DFT results

formula  space group  experiment  method  ΔH_f [eV per atom]
RuIn₃  P4₂/mnm  -  r²SCAN  -0.24
La4FeSb2S10  Pbcm  -  r2SCAN0  -1.79
tetragonal thallium monosulfide  I4/mcm  formation enthalpy = -52.72 kJ/mol (298 K)  HSE06+D3  -0.29
molybdenum(III) bromide (MoBr₃)  Pmmn  MoBr3 (phase not stated): formation enthalpy = -283.7 kJ/mol (298.15 K, equilibrium measurements)  PBEsol  -0.55
zabuyelite (dilithium carbonate)  C2/c  formation enthalpy = -2.1 eV/atom (thermochemical compilation)  vdW-DF-cx  -1.96
CuH  P63mc  formation enthalpy = 5.1 kcal/mol (298 K)  optB86b-vdW  0.14
xenotime holmium orthophosphate  -  formation enthalpy = -1972 kJ/mol (powder, 298.15 K, oxide-melt solution calorimetry)  BEEF-vdW  -3.04
CsErZnTe₃  Cmcm  -  r2SCAN+D3  -1.29
rock-salt lanthanum mononitride  -  formation enthalpy = -301.5 kJ/mol (298 K)  r2SCAN+rVV10  -1.58
CsCl-type rhodium aluminide  -  formation enthalpy = -212.7 kJ/mol (powder, direct synthesis calorimetry)  vdW-DF3-opt2  -1.08
rutile MnF2  P42/mnm  formation enthalpy = -190 kcal/mol (298 K)  MS2  -2.45
1T-HfTe2  P-3m1  -  vdW-DF3-opt2  -0.81